Computed values

PBEsol predicts that GeS2 (P3121) (under biaxial strain of -1.5% in the (0001) plane) has a volume of 22.0 Å³ per atom. As measured, unstrained GeS2 (I-42d) has a volume of 22.88 Å³/atom (diffraction).
MACE-MPA-0+D3(BJ) (machine-learned potential) gives HfSnS4 (P3m1) (under biaxial strain of +1.5% in the (0001) plane) an energy relative to the unstrained cell of 5.395 meV/atom and a mean in-plane stress, positive in tension of 2.553 GPa.